At the GGA-PBE level, CsCl-type AlFe (+1% (001) biaxial strain) shows a magnetization M of 0.37 μB/atom.

According to MACE-MPA-0 (machine-learned potential), ZrTiGe4O12 (C2) (+1.2% shear strain between [001] and [010]) has a strain energy Es of 0.265 meV atom⁻¹ and a τ of 0.500 GPa.

According to r2SCAN meta-GGA, a two-dimensional crystal of ordered Ta0.5Nb0.5S0.25Se1.75 (remark: doubtful) has a work function Φ of 4.93 eV.

At the GGA-PBEsol level, face-centered cubic Co shows a magnetization M of 1.64 μB/atom. In the lab, Co (Fm-3m) shows a saturation moment per atom of 1.7 μB (fcc, approximate value).

According to PBEsol+D3, a two-dimensional crystal of CdI2 has an ionization potential of 6.19 eV.

At the GGA-PBEsol level, α-Ga4GeO8 (C2/m) (-1% (010) biaxial strain) shows a volume per atom of 10.8 Å³ per atom. In the lab, unstrained Ga4GeO8 (C2/m) shows a volume of 10.84 Å³/atom (diffraction).

According to GGA-PBEsol, MgZn5O6 (P3m1) (-1% biaxial strain in the (0001) plane) has a perpendicular strain ε⊥ along the (0001) normal of 1.028 %.

At the RPBE level, NbO4Ti (I-4m2) (+2.4% (001) biaxial strain) shows a magnetization M of 0.10 μB/atom.

According to MACE-MPA-0 (machine-learned potential), EuHfO2S (P4/mmm) has a bulk modulus of 100 GPa.

According to GGA-PBE, GaInNSb (R3m) (remark: doubtful) has a mean Fermi velocity ⟨vF⟩ of 4.098 10⁵ m/s.

According to MACE-MPA-0 (machine-learned potential), NbOS (Cmmm) has a volume per atom of 15.9 Å³ per atom.

According to PBE+U, CrMg3O5 (P4/nmm) has a max. atomic spin moment ms of 2.000 μ_B.

At the HSE06@PBE level, 4H-GaSe shows a computed direct gap Eg,dir of 1.515 eV. Experiment gives GaSe (P63mc) a band gap of 2.3 eV (film, 3 layers, 77 K, scanning tunnelling spectroscopy).

According to GGA-PBEsol, BaCaZr2O6 (I-42m) has a CBM effective mass of 1.04 mₑ.

At the GGA-PBE level, a sheet of GeCrTe3 shows an electron affinity χ of 4.59 eV.

At the BLYP level, vacancy-ordered double perovskite Cl6Rb2Sn (Fm-3m) shows a ΔEf of -1.63 eV per atom. As measured, it has a formation enthalpy of -1529 kJ/mol (powder, 298 K, solution calorimetry).

According to r2SCAN meta-GGA, CoNiPt2Si4 (Pm) (under an applied pressure of 6 GPa) has a maximum first-shell Ni–neighbour separation r_max of 2.816 Å and a volumetric strain of -2.791 %.

At the r2SCAN meta-GGA level, AlAsInN3 (P2_1) (remark: doubtful) shows a CBM effective mass of 0.62 mₑ.

According to TPSS, Ag (under an applied pressure of 2 GPa) has a mean density of states in a window of roughly ±0.2 eV centred on EF of 0.262 states/eV per atom and a mean Fermi velocity ⟨vF⟩ of 14.26 10⁵ m/s.

According to GGA-PBEsol, a two-dimensional crystal of BaSb2Te4 (fixed PbSb2Te4 cell) has a mean distance to the closest neighbouring atom of 3.091 Å, a vertical height h between the lowest and highest atoms of 11.80 Å and an average Ba-site bond length (6 nearest neighbors) of 3.390 Å.

At the MACE-MPA-0 (machine-learned potential) level, N4TaTi2W (P3m1) shows a minimum optical phonon frequency ω_min at the Γ point (imaginary modes negative) of 84.37 cm-1.

According to GGA-PBE, Ba2CrVS6 (P-3m1) (on the lattice of Ba2TiVS6) has a magnetization M of 0.25 μB/atom.

At the GGA-PBEsol level, RuCoNi2Ge4 (Pm) (+3% biaxial strain in the (001) plane, other dimensions held) shows a mean distance to the closest neighbouring atom of 2.384 Å, a shortest bond length from Ge to its first coordination sphere of 2.309 Å and a maximum first-shell Ge–neighbour separation r_max of 2.903 Å.

According to DFT-LDA, alpha-Fe ([110] axis strained by +2.25%, remaining dimensions unchanged) has a magnetization M of 1.99 μB/atom. As measured, unstrained Fe (Im-3m) has a saturation moment per atom of 2.22 μB (ground state).